Simulation summary

tetragonal BaY2O2 [I4/mmm] was studied in DFT-PBEsol, where its volume equals 27.9 Å³ per atom.

Within BEEF-vdW, tetragonal Ni12AlSi3 [P4/mmm] is found to have a volume of 11.0 Å³ per atom.

Within DFT-HSE06, tetragonal Mn2AlPt [P4/mmm] (remark: not the ground state) is found to have a calculated band gap of 0.00 eV.

orthorhombic Nb3Mo2Ru [Cmmm] (+1.5% (001) biaxial strain) was studied in DFT-r2SCAN, where its longest distance from Ru to its first shell of neighbours equals 2.802 Å and its strain normal to the (001) plane equals -0.991 %.

Within DFT-PBEsol, an ultrathin sheet of TiS2 (biaxial in-plane strain ε = +3%) is found to have an energy relative to the unstrained cell of 16.03 meV/atom and a mean in-plane stress, positive in tension of 2.508 N/m.

cubic NiZnAs [F-43m] was studied in WC, where its density of states within about 0.2 eV of the Fermi level equals 0.399 states/eV per atom and its mean Fermi velocity equals 7.195 10⁵ m/s.

In experiments on GdVO4 (I41/amd), the volume is 13.86 Å³/atom (293 K, diffraction). Within MACE-MPA-0 (machine-learned potential), tetragonal GdVO4 [I4_1/amd] is found to have a volume of 14.3 Å³ per atom.

Within DFT-r2SCAN, tetragonal CeCu2Pb2 [I4/mmm] is found to have a magnetic moment of 0.21 μB per atom.

Within WC, MnPb4 [Fmmm] (remark: not the ground state; doubtful: it includes the strain energy of another functional's geometry) is found to have a formation energy of 0.33 eV per atom.

Within PBEsol+DMFT, rhombohedral Ru3CrN4 [R-3m] (at the lattice parameters of Ti3CrN4) is found to have a largest lasting moment of a d shell in the paramagnet of 1.987 μB, a largest instantaneous moment of a d shell of 2.577 μB and a mass enhancement of the quasiparticles of 2.367.

hexagonal TiMoN2 [P6_3/mmc] was studied in LAK (remark: doubtful: it includes the strain energy of another functional's geometry), where its formation energy equals -1.01 eV per atom.

Within SevenNet-l3i5 (machine-learned potential), tetragonal Zr2TiCu3 [P4/mmm] is found to have a bulk modulus of 121 GPa.

Within rev-vdW-DF2, monoclinic SnGeSTe [Pm] (uniaxially strained by +3% along [010]) is found to have a calculated smallest direct gap of 0.586 eV.

monoclinic ZnAl2GeN4 [Pm] was studied in DFT-r2SCAN, where its density equals 4.715 g/cm³, its mean distance to the nearest neighbour equals 1.868 Å, its lattice constant a equals 5.095 Å, its lattice constant b equals 3.118 Å, its lattice constant c equals 5.498 Å and its β of the conventional cell equals 90.02 °.

rhombohedral TiTa5Ge3 [R3] was studied in DFT-HSE06, where its calculated band gap equals 0.00 eV.

orthorhombic Ti4PbN2 [Cmcm] was studied in PET-OMAD-S (machine-learned potential), where its formation energy equals -1.15 eV per atom.

Within PET-OMAD-S+D3(BJ) (machine-learned potential), orthorhombic In4PAs3 [Amm2] is found to have an elastic Debye temperature of 242.8 K.

Within MS0, AgCdAlTe3 [Cm] (+1.6% biaxial strain in the (001) plane, other dimensions held) (remark: doubtful) is found to have a hole mass (harmonic mean over directions) of 0.659 m_e.

Within BEEF-vdW, orthorhombic InAl3PAs3 [Pmm2] is found to have a shear modulus (Hill average) of 37.11 GPa, a Young's modulus (Hill average) of 93.50 GPa, a Poisson's ratio (Hill average) of 0.260, a Vickers hardness (empirical estimate) of 5.603 GPa and a longitudinal speed of sound in a polycrystal of 5.450 km/s.

Within DFT-HSE06, hexagonal LaZnGe [P6_3/mmc] (at the lattice parameters of CaZnGe) is found to have an elastic constant C33 of 100.5 GPa, an elastic constant C44 of 70.75 GPa, a Poisson's ratio (Hill average) of 0.232, a longitudinal speed of sound in a polycrystal of 4.912 km/s, a transverse speed of sound in a polycrystal of 2.900 km/s and an elastic Debye temperature of 341.2 K.

Within MACE-MPA-0 (machine-learned potential), tetragonal CaSiN2 [I-42d] is found to have a shear modulus (Hill average) of 67.11 GPa, a Young's modulus (Hill average) of 172.4 GPa, an elastic constant C11 of 314.4 GPa, an elastic constant C12 of 47.83 GPa, an elastic constant C13 of 103.6 GPa and an elastic constant C33 of 134.2 GPa.

Within r2SCAN+SOC, triclinic C18H12AuS12 [P-1] is found to have a density of states within about 0.4 eV of the Fermi level of 0.122 states/eV per atom.

Within EAM (force field), FePtNi4 [Cmmm] (+3% biaxial strain in the (100) plane) is found to have a volume of 11.5 Å³ per atom.

tetragonal Fe6GaTl [P4/mmm] (-0.75% (001) biaxial strain) was studied in DFT-HSE06, where its calculated band gap equals 0.00 eV.

MgHfZrAg [P4mm] was studied in DFT-PBEsol, where its lowest optical phonon at the zone centre (negative if imaginary) equals 97.82 cm⁻¹, its reflectance at 589 nm equals 61.54 %, its refractive index at 589 nm equals 2.838, its extinction coefficient at 589 nm equals 3.846, its refractive index at 193 nm equals 1.177 and its extinction coefficient at 193 nm equals 1.942.

Within vdW-DF3-opt1, Ge6Si3C [R3m] (+2.4% biaxial strain in the (0001) plane) is found to have a density of states within about 0.2 eV of the Fermi level of 0.066 states/eV per atom.

SrAu2Ga2 [P4/nmm] (at 3 GPa) was studied in DFT-r2SCAN, where its volume equals 20.6 Å³ per atom.

monoclinic MnTiVS4 [Cm] was studied in DFT-HSE06, where its largest spin moment on one atom equals 1.992 μB.

hexagonal Na3Ba3As2Bi [P-62m] (at 1.5 GPa) was studied in DFT-HSE06, where its change in volume equals -4.429 %.

thiourea phase V (CH4N2S) (at 3 GPa) was studied in PBEsol+D3(BJ), where its calculated smallest direct gap equals 3.053 eV.

CrMoAs2 [Pmc21] (at 4 GPa) was studied in DFT-HSE06, where its volume equals 14.4 Å³ per atom.

Within r2SCAN+SOC, monoclinic Re2SiGe [P2_1] is found to have a formation energy of -0.01 eV per atom.